DFT results

BeMoSiO6 (P1)
functional: DFT (r2SCAN)
magnetization M: 0.00 Bohr magnetons per atom

BiSb (C2/m)
functional: r²SCAN+D4
magnetization M: 0.00 Bohr magnetons per atom

ScAlP (P4/nmm)
functional: r²SCAN+rVV10
theoretical density: 3.32 g/cc
decomposition energy (negative if stable): 227 meV/atom
energy of cohesion: 4.75 eV per atom
DOS at E_F: 0.32 per eV per atom

MgZrAs₂Se₆ (P1̄)
functional: r²SCAN+rVV10
formation energy per atom: -0.82 eV per atom

Ti2NiB3 (Pmmm)
functional: the RPA on formation and cohesion (on r²SCAN's orbitals)
cohesive energy in the random-phase approximation: 5.90 eV per atom

V₃Mn₄Ga (Im3̄m), double counting: fixed, bands: pbesol, kelvin: 300
functional: PBEsol+DMFT at 300 K with a fixed double counting
DMFT magnetic-ion character of the band-edge states (lesser of the two edge values, 0 if there is no gap or a broad band defines it): 0.00 %

AuTaO4 (P2/c)
functional: DFT (r2SCAN)
theoretical density: 9.74 g/cc
decomposition energy (negative if stable): 96 meV/atom
energy of cohesion: 5.56 eV per atom

BaMo₄Sb₁₂ (Im3̄)
functional: DFT (r2SCAN)
K_0: 75 GPa

Mn4Ge (I4/m)
functional: DFT (r2SCAN)
maximum on-site magnetic moment: 3.56 μ_B
μ_0M: 0.00 T
spin polarization ratio at the Fermi energy (absolute value): 0.00 %
energy gain of the FM state over the most stable alternative spin configuration: -187.8 meV per magnetic atom

ThWN₃ (Pnma)
functional: DFT (r2SCAN)
cell volume per atom: 12.5 A^3/atom

(001) Cu₄FeS₄ surface (I4̄2m)
functional: DFT (r2SCAN)
E_vac − E_F: 5.85 eV

Pd₅Si₂F₂ (P2₁)
functional: DFT (r2SCAN)
cell volume per atom: 15.8 A^3/atom

La₃TiO₆ (F4̄3m)
functional: r²SCAN+U
theoretical density: 4.66 g/cc
decomposition energy (negative if stable): 353 meV/atom
DOS at E_F: 0.64 per eV per atom

MgV₄Pd₂ (I4/mmm)
functional: r²SCAN+rVV10
theoretical density: 7.32 g/cc
decomposition energy (negative if stable): 12 meV/atom
energy of cohesion: 4.64 eV per atom
DOS at E_F: 0.60 per eV per atom

CaSiAs₂S₆ (Cm)
functional: DFT (r2SCAN)
cell volume per atom: 27.2 A^3/atom

FePaO₄ (I4₁/amd)
functional: hybrid DFT (HSE06)
calculated smallest direct gap: 3.80 eV

Mn₅C₂ (C2/c)
functional: DFT (r2SCAN)
cell volume per atom: 10.3 A^3/atom
lab value: volume 9.66 Å³/atom (298 K, diffraction)

(310) Mn₃SiB surface (Pm3̄m)
functional: DFT (r2SCAN)
remark: perhaps lowered by a distortion
E_surf: 1.35 J/m²

LiCrB2O5(OH) (Cc)
functional: r²SCAN+U
modulus of rigidity (G): 90 GPa
Young's modulus of elasticity: 220 GPa

CuMgCrTe₃ (P2₁/m)
functional: r²SCAN+rVV10
remark: the magnetic order is undecided
magnetization M: 0.50 Bohr magnetons per atom

Au₂TiSi (P2₁/m)
functional: DFT (r2SCAN)
cell volume per atom: 16.3 A^3/atom

Fe₈Ti₃O₁₈ (C2/m)
functional: r²SCAN+U
modulus of rigidity (G): 47 GPa
Young's modulus of elasticity: 124 GPa

Sb2SeBr (R-3m)
functional: r²SCAN+D4
modulus of rigidity (G): 12 GPa
Young's modulus of elasticity: 31 GPa

CoB (I4₁/amd)
functional: DFT (r2SCAN)
cell volume per atom: 7.7 A^3/atom
lab value: CoB (Pnma): volume 7.86 Å³/atom (diffraction)